Computed values

compound, symmetry, system, measured, method, remark, result
NiNbTi(010) slab, Ima2, film thickness 12.1 Å, -, HSE06, -, density of states N(E) averaged over approximately EF ± 0.2 eV 0.742 states/eV per atom
HfSn2SiO6, R3, -, -, optB88-vdW, -, CBM effective mass 0.97 m_0
SrCrMn2F8, Cmmm, "(100) surface, 10.5 Å film", -, HISS, not the ground state, E_vac − E_VBM 6.1 eV
WTa8, I4/mmm, -, -, r²SCAN+D3(BJ)-ATM, -, density of states N(E) averaged over approximately EF ± 0.4 eV 1.151 states/eV per atom
B2 InRh, -, "Cu at the In position, substituted fraction x = 1/16", -, r2SCAN, -, density of states N(E) averaged over approximately EF ± 0.4 eV 0.396 states/eV per atom
AuRbI4O12, C2, -, band gap 2.5 eV, PBEsol, -, calculated largest energy gap near the Fermi level 2.333 eV; calculated E_LUMO − E_HOMO 2.333 eV
Au2RhNb2, Immm, "neutral Nb antisite on the Au site, 35-atom host supercell, chemical potentials taken from the elemental phases", -, PBEsol, -, formation energy E_f 0.6 eV
ordered InP0.5Sb0.5(010) slab, P2_1/m, film thickness 11.0 Å, -, WC, -, density of states N(E) averaged over approximately EF ± 0.2 eV 0.416 states/eV per atom
Al4Mo, Cm, -, -, SevenNet-l3i5 (machine-learned potential), -, V/N 16 Å3/atom
AlPtFeHf, F-43m, "Zn at the Al position, substituted fraction x = 1/8", -, HSE06, doubtful, substitution energy -1.2 eV
HfSnGe2O8, Cmmm, "(010) surface, 9.9 Å film", -, PBEsol, -, E_vac − E_VBM 7.1 eV
InCu2SeS2(010) slab, Cc, film thickness 11.6 Å, -, PBEsol, -, density of states N(E) averaged over approximately EF ± 0.2 eV 0.575 states/eV per atom
InRuZr6(10-10) slab, R-3, film thickness 4.7 Å, -, r2SCAN, -, surface energy 1.5 J m⁻²
Sc3InN4, I4/mmm, "Si substituting for In, 1 in 4", -, PBEsol, doubtful, substitution energy -0.8 eV
Hf2MoFe3, R-3m, -, -, PBEsol, not the ground state, density of states N(E) averaged over approximately EF ± 0.4 eV 1.063 states/eV per atom; spin polarization near the Fermi level -16.72 %; highest spin magnetic moment among all atomic sites 0.671 μB
Ru3HfC, Pm-3m, "P at the C position, substituted fraction x = 1/8", -, PBEsol, -, substitution energy 1.2 eV
BiHgAs(11-20) slab, R3m, film thickness 8.0 Å, -, r2SCAN, -, E_vac − E_VBM 4.5 eV
Al6Ni4CoIr, I4mm, "neutral Co antisite on the Ni site (site 1 of 4), periodic cell with 24 atoms", -, r2SCAN, -, "avg. 1NN radial relaxation around the defect (+ outward, − inward) -0.012 Å; maximum atomic displacement in the host lattice 0.044 Å"
GaS, R-3m, "Ir at the S position, substituted fraction x = 1/14", "GaS (3-layer polytype, R-3m): band gap 2.55 eV (film, room-temperature photoluminescence)", HSE06, -, calculated largest energy gap near the Fermi level 1.839 eV; calculated E_LUMO − E_HOMO 0.000 eV
α-CuSr2B2O6, -, "neutral Cu antisite on the Sr site, periodic cell with 44 atoms", -, r2SCAN, -, total magnetization of the cell 5 μB; highest spin magnetic moment among all atomic sites 0.670 μB
NbTa2(100) slab, I4/mmm, film thickness 11.5 Å, -, r²SCAN+SOC, doubtful: it includes the strain energy of another functional's geometry, surface energy 2.7 J m⁻²
MgAs4, P2_1/c, -, -, evGW0@r²SCAN, -, onset of the high-absorption region (α ≥ 10/μm) 2.122 eV; reflectance at 589 nm 35.67 %; real part of the complex refractive index at 589 nm 3.909; imaginary part of the refractive index at 589 nm 0.457; real part of the complex refractive index at 193 nm 1.643; imaginary part of the refractive index at 193 nm 2.585
KAgC2, P4/mmm, "(110) surface, 14.9 Å film", -, r2SCAN, -, conduction band minimum below the vacuum level 2.7 eV
PtSn2TiS8, P2/m, "neutral S-site vacancy (next to 2 Sn and 1 Ti), periodic cell with 24 atoms", -, HSE06+D3(BJ), "doubtful: the run may have ended in a false, metastable or unconverged electronic or spin state", density of states N(E) averaged over approximately EF ± 0.4 eV 0.104 states/eV per atom
LaI3, Cmcm, "atomically thin sheet, thickness of 2 layers", bulk LaI3 (Cmcm): band gap 3.3 eV, r²SCAN+D3(BJ), -, calculated bandgap 2.4 eV
Sn2AsTe(11-20) slab, R3m, film thickness 4.1 Å, -, HSE06, -, calculated bandgap 0.0 eV
VN, I4_1md, "Mn at the vanadium position, substituted fraction x = 1/18", -, r2SCAN, -, substitution energy 2.5 eV
NbAu3Te4, P-43m, "As at the Te position, substituted fraction x = 1/16", -, LDA, -, calculated largest energy gap near the Fermi level 0.868 eV; calculated E_LUMO − E_HOMO 0.000 eV
Nb2Ta3Al, R-3m, -, -, SCAN, -, density of states N(E) averaged over approximately EF ± 0.4 eV 0.891 states/eV per atom
PtCa3Sr, Pm-3m, "neutral Sr antisite on the Pt site, periodic cell with 40 atoms", -, SCAN, -, density of states N(E) averaged over approximately EF ± 0.4 eV 0.685 states/eV per atom
Ba4SbS2, Cmcm, -, -, PET-OMat-S (machine-learned potential), -, heat of formation -1.5 eV atom⁻¹
ordered Na0.75Li0.25I, Cmmm, -, -, r2SCAN, -, a 9.008 Å; lattice constant b 12.72 Å; cell length c 4.491 Å